Q: What does revTPSS give for paraelectric cesium dihydrogen phosphate?
A: The calculated minimum direct band gap is 5.62 eV.

Task: estimate the BEEF-vdW result for NaCl-type ytterbium monosulfide (remark: the same as without the splitting, since it is a metal in BEEF-vdW).
Answer: highest Γ-point phonon frequency including LO-TO splitting 194 1/cm
When it is measured, the zone-centre LO phonon is 272 cm⁻¹ (IR).

Task: estimate the r2SCAN+D4 result for iron chromite (Fd-3m).
Answer: spin moment of iron 3.22 μ_B and spin moment of chromium 2.42 μ_B

Task: estimate the MACE-MPA-0 (a learned potential that was trained on PBE), at its own relaxed structure and not DFT's result for B2 HfRu (Pm-3m).
Answer: ΔH_f -0.81 eV atom⁻¹
Experimentally, it has a formation enthalpy of -0.9514 eV/atom (calorimetry).

Task: estimate the DFT-r2SCAN result for rhombohedral LaAlO3 (R-3c).
Answer: ΔH_f -3.62 eV atom⁻¹
When it is measured, the formation enthalpy is -3588 kJ/mol for La2Al2O6 (298 K).

Q: What does HSE06+D3 give for silver iodate (Pca21)?
A: The volume is 15.1 Å^3/atom.
As measured, it has a volume of 15.94 Å³/atom (diffraction).

Task: estimate the DFT-PBE result for CeRhAs (Pnma).
Answer: ΔH_f -1.13 eV atom⁻¹

Q: What does DFT-r2SCAN give for C15 YFe2?
A: The spin moment of iron is 2.56 μ_B.
When it is measured, the ordered moment is 1.77 μB (cubic, for Fe, from net magnetization and neutron Y moment).